Computed values

Ga4Al2P3As3 in No. 8, +3% strain applied along the [010] axis by DFT (PBEsol) → computed E_gap 0.78 eV
CsCl-type YAu by CHGNet 0.3.0 (machine-learned potential) → volume per atom 23.6 Å³ per atom; vs experimental value: volume 22.54 Å³/atom (diffraction)
SmPd2Ga2 in No. 139, -1.6% strain applied along the [100] axis by MACE-MPA-0 (machine-learned potential) → strain energy per atom 0.634 meV per atom, uniaxial stress (tension positive) -0.638 GPa
FeCoSi4 in No. 166 by DFT (r2SCAN) → near-Fermi-level density of states (DOS, window half-width ≈ 0.2 eV) 0.558 states/eV per atom
Re3B in Cmcm, +3% uniaxial strain along [010] by DFT (PBE) → near-Fermi-level density of states (DOS, window half-width ≈ 0.2 eV) 0.550 states/eV per atom, strain energy per atom 13.05 meV per atom, uniaxial stress (tension positive) 11.15 GPa
Sr2Fe2F9 in P21 by PBE+U → largest local magnetic moment (spin contribution) 4.410 μB
TiAg3 in No. 221 by SevenNet-0 (machine-learned potential) → incompressibility 91 GPa
YLu2ScO6 in R3, -1% biaxial strain in the (11-20) plane by PET-OMat-S (machine-learned potential) → volume per atom 14.0 Å³ per atom